Computed values

Q: What does PET-OMAD-S (machine-learned potential) give for Cu4InAu3Sn4 in P4mm (+0.8% biaxial strain in the (001) plane)?
A: The volume is 18.5 Å³ per atom.

Task: estimate the DFT-PBEsol result for HfSnSi2O8 in I-4m2 (-1% uniaxial strain along [001]).
Answer: volume 10.8 Å³ per atom

Q: What does MACE-MPA-0 (machine-learned potential) give for monoclinic SiSe2 in C2?
A: The volume is 32.1 Å³ per atom.
Measurements on SiSe2 (Ibam) find a volume of 28.28 Å³/atom (diffraction).

Q: What does PBE+D3(BJ) give for hexagonal WSSe in P-6m2 (at 4.5 GPa)?
A: The volume is 17.4 Å³ per atom.

Q: What does DFT (LDA) give for V in Im-3m?
A: The volume is 12.6 Å³ per atom.
When it is measured, the volume is 13.89 Å³/atom (diffraction).

Task: estimate the PET-OMat-S (machine-learned potential) result for orthorhombic Co4Pd3Ni in Amm2.
Answer: volume 12.7 Å³ per atom

Task: estimate the rVV10 result for trigonal Ge2SbInTe5 in P3m1 (P3m1 order with 30% unlike pairs).
Answer: volume 31.3 Å³ per atom

Q: What does DFT-r2SCAN give for rhombohedral Cd2SbCl in R-3m?
A: The volume is 26.8 Å³ per atom.

Q: What does DFT-PBEsol give for trigonal TlGaPAs in P3m1 (-1% uniaxial strain along [0001])?
A: The volume is 24.7 Å³ per atom.

Task: estimate the DFT-r2SCAN result for hexagonal Zr3MoN4 in P-6m2.
Answer: volume 11.5 Å³ per atom

Task: estimate the DFT-PBE result for monoclinic ZrGe4SiN8 in C2/m.
Answer: volume 10.7 Å³ per atom

Q: What does DFT-PBEsol give for MgCdZnO3 in P21 (remark: doubtful: it relaxed to a cell whose proportions differ from the given one's by over 8%)?
A: The volume is 13.1 Å³ per atom.

Task: estimate the DFT (LDA) result for hexagonal CoIn2TiO6 in P-6m2.
Answer: volume 11.1 Å³ per atom

Task: estimate the DFT-PBEsol result for trigonal AuNiPdSn in P3m1.
Answer: volume 17.7 Å³ per atom

Task: estimate the PBE+U result for monoclinic Ca2FeSbO6 in P2_1/m.
Answer: volume 12.1 Å³ per atom

Q: What does PET-OMat-S (machine-learned potential) give for Ru7Ni3 in Amm2 (-0.8% biaxial strain in the (100) plane)?
A: The volume is 12.8 Å³ per atom.

Q: What does PET-OMAD-S (machine-learned potential) give for HfZr2N3 in P-6m2?
A: The volume is 11.6 Å³ per atom.

Task: estimate the MACE-MPA-0 (machine-learned potential) result for orthorhombic Cs2AgTaS4 in Fddd (+3% uniaxial strain along [001]).
Answer: volume 35.0 Å³ per atom
Experimentally, unstrained Cs2AgTaS4 (Fddd) has a volume of 32.40 Å³/atom (diffraction).

Task: estimate the PET-OMat-S (machine-learned potential) result for cubic Ni2RuGe in Fm-3m.
Answer: volume 12.5 Å³ per atom

Task: estimate the SevenNet-0 (machine-learned potential) result for cubic PrN in Fm-3m (+0.5% biaxial strain in the (001) plane).
Answer: volume 17.9 Å³ per atom
When unstrained PrN (Fm-3m) is measured, the volume is 17.12 Å³/atom (diffraction).

Q: What does DFT-PBEsol give for CaZnC2O6 in R-3?
A: The volume is 10.7 Å³ per atom.

Q: What does DFT-PBEsol give for orthorhombic Mg10AlAs in Amm2 (+1.2% uniaxial strain along [010])?
A: The volume is 21.3 Å³ per atom.

Task: estimate the SevenNet-l3i5 (machine-learned potential) result for monoclinic Ga5AlN6 in Cm.
Answer: volume 11.5 Å³ per atom

Q: What does AM05 give for MnS2 in Pnnm (-1.5% uniaxial strain along [100])?
A: The volume is 13.3 Å³ per atom.
Experiment gives unstrained MnS2 (Pa-3) a volume of 18.76 Å³/atom (diffraction).